Relaxed structures from a DFT study of cubic BN (F-43m) with Be on 3.12% of the B sites (2.7×10²¹ cm⁻³); periodic array of neutral dopants, at the undoped r2SCAN lattice

They can include metastable forms, forms that only their symmetry keeps from distorting, and reference structures, such as a clean host or a free molecule. Many lattices were held, and may come from another functional.

A doped cell (31 B, 1 Be and 32 N atoms), relaxed in r2SCAN on the undoped crystal's lattice:
64
Lattice="7.2194 0 0 0 7.2194 0 0 0 7.2194" pbc="T T T"
B 1.801 1.804 0.013
B 5.414 5.418 0.013
N 4.51 0.903 0.9
N 0.949 0.953 0.95
N 2.714 2.718 0.902
N 6.316 2.708 0.9
N 0.899 4.513 0.9
N 4.501 4.504 0.902
N 2.705 6.319 0.9
N 6.266 6.269 0.95
B 1.801 0.016 1.801
B 0.013 1.804 1.801
B 3.61 1.805 1.802
B 1.802 3.613 1.802
B 5.413 3.609 1.802
B 3.605 5.417 1.802
B 7.203 5.418 1.801
B 5.414 7.206 1.801
N 2.714 0.906 2.714
N 6.316 0.903 2.706
N 0.902 2.718 2.715
N 4.51 2.708 2.705
N 2.705 4.514 2.705
N 6.313 4.504 2.714
N 0.899 6.319 2.706
N 4.501 6.316 2.715
B 3.607 0.001 3.608
B 7.217 0.001 3.608
B 1.802 1.805 3.61
B 5.414 1.805 3.606
B 3.608 3.611 3.608
B 7.217 3.611 3.608
B 1.802 5.417 3.606
B 5.413 5.417 3.61
N 0.899 0.903 4.51
N 4.501 0.906 4.501
N 2.705 2.708 4.51
N 6.313 2.718 4.501
N 0.902 4.504 4.501
N 4.51 4.514 4.511
N 2.714 6.316 4.501
N 6.316 6.319 4.51
B 5.415 0.016 5.415
B 3.605 1.805 5.414
B 7.203 1.804 5.415
B 1.801 3.609 5.414
B 5.413 3.613 5.414
B 0.013 5.418 5.415
B 3.61 5.417 5.414
B 1.801 7.206 5.415
N 2.705 0.902 6.316
N 6.266 0.953 6.266
N 0.899 2.709 6.316
N 4.501 2.718 6.313
N 2.714 4.504 6.313
N 6.316 4.513 6.316
N 0.949 6.269 6.266
N 4.51 6.319 6.316
B 3.608 0.001 7.218
Be 7.217 0.001 7.217
B 5.414 1.804 7.203
B 3.607 3.611 7.217
B 7.217 3.611 7.217
B 1.801 5.418 7.203
